{"formula": "TiAl3-type NbGa3", "case": "in the NbAl3 lattice", "xc": "DFT (PBEsol)", "basal-plane ρe-ph at room temperature [micro-ohm cm]": 24.30, "phonon contribution to the c-axis resistivity at room temperature [micro-ohm cm]": 25.65, "EPC constant λ": 0.114, "electronic mean free path ℓ at room temperature [nm]": 24.04}
{"formula": "rock-salt CaTe", "sg": "#225", "case": "under biaxial strain of -3% in the (111) plane, other dimensions fixed", "xc": "vdW-DF", "strain energy [meV/atom]": 16.98, "half-trace of the in-plane stress tensor (compression negative) [GPa]": -2.945}
{"formula": "LiBaBi", "sg": "P63/mmc", "xc": "DFT (PBEsol)", "remark": "doubtful", "orientationally averaged electronic relative permittivity εr,∞": 13.09, "zero-frequency electronic refractive index (directional average)": 3.618}
{"formula": "fcc Ca", "sg": "Fm-3m", "case": "-3% biaxial strain in the (001) plane", "xc": "MEAM (force field)", "V/N [Å³ per atom]": 42.4, "experiment": "unstrained Ca (Fm-3m): volume = 43.34 Å³/atom (diffraction)"}
{"formula": "B2 HfOs", "xc": "PET-MAD-S 1.6 (machine-learned potential)", "isotropic aggregate VP [km/s]": 4.405, "polycrystalline transverse sound velocity [km/s]": 2.476, "θD^el [K]": 318.5}
{"formula": "wurtzite ZnS", "sg": "#186", "case": "uniaxial strain ∥ [0001]: +0.8%", "xc": "DFT (PBEsol)", "Voigt–Reuss–Hill shear modulus [GPa]": 34.05, "aggregate Young's modulus Y (VRH) [GPa]": 89.15, "stiffness matrix element C11 [GPa]": 126.1, "stiffness matrix element C12 [GPa]": 59.38, "stiffness matrix element C13 [GPa]": 45.09, "experiment": "unstrained ZnS (P63mc): shear modulus = 33.3 GPa (single crystal), Young's modulus = 87.3 GPa (single crystal), C11 = 124 GPa (single crystal, ultrasonic), C12 = 59 GPa (single crystal, ultrasonic), C13 = 45 GPa (single crystal, ultrasonic)"}
{"formula": "rutile SnO2", "sg": "P42/mnm", "case": "+2.25% biaxial strain in the (001) plane, other dimensions held", "xc": "HSE06@PBE", "theoretical minimum direct energy gap [eV]": 2.318, "experiment": "unstrained SnO2 (rutile, P42/mnm): band gap = 3.6 eV (direct, low temperature)"}
{"formula": "strontium zinc nitride (Sr2ZnN2)", "sg": "#139", "xc": "PET-OMAD-S (machine-learned potential)", "K0 [GPa]": 70}
{"formula": "pyrite-type AuSb2", "xc": "DFT (PBEsol)", "lattice parameter a [Å]": 6.671, "calculated density [g/cm3]": 9.855, "nearest-neighbor distance averaged over all atoms [Å]": 2.765, "d_min(Sb–first shell) [Å]": 2.765, "longest Sb bond length in the first coordination shell [Å]": 2.892, "experiment": "a = 6.64 Å (C2 (pyrite type)), density = 9.91 g/cm³ (aurostibite, from X-ray cell)"}
{"formula": "smithsonite (ZnCO3)", "sg": "R-3c", "xc": "PET-OMAD-S (machine-learned potential)", "Voigt–Reuss–Hill shear modulus [GPa]": 58.07, "aggregate Young's modulus Y (VRH) [GPa]": 151.1, "stiffness matrix element C11 [GPa]": 257.5, "stiffness matrix element C12 [GPa]": 106.8, "stiffness matrix element C13 [GPa]": 72.72, "stiffness matrix element C33 [GPa]": 163.0}
{"formula": "O3-NaRhO2", "sg": "#166", "case": "(0001) biaxial strain, ε = -4.5%", "xc": "DFT (PBEsol)", "lattice parameter a [Å]": 2.981, "c-axis length [Å]": 15.92, "calculated density [g/cm3]": 6.417, "nearest-neighbor distance averaged over all atoms [Å]": 2.109, "d_min(O–first shell) [Å]": 2.036, "longest O bond length in the first coordination shell [Å]": 2.036, "experiment": "unstrained NaRhO2 (R-3m): a = 3.097, c = 15.527 Å (diffraction)"}
{"formula": "Cu3Sc2GaO6", "sg": "C2/m", "xc": "DFT (PBEsol)", "E_f [eV atom⁻¹]": -2.07}
{"formula": "TaWNbRu intermetallic", "sg": "#216", "xc": "r2SCAN meta-GGA", "theoretical energy band gap [eV]": 0.00}
{"formula": "tantalum hafnium carbide (Ta2HfC3)", "sg": "#139", "xc": "r2SCAN meta-GGA", "K0 [GPa]": 307}
{"formula": "sodium lithium sulfide (NaLiS)", "sg": "#216", "xc": "PET-OMAD-S (machine-learned potential)", "V/N [Å³ per atom]": 19.4}
{"formula": "SnIn2 intermetallic", "sg": "#225", "xc": "DFT (PBEsol)", "isotropic aggregate VP [km/s]": 2.812, "polycrystalline transverse sound velocity [km/s]": 1.106, "θD^el [K]": 120.2}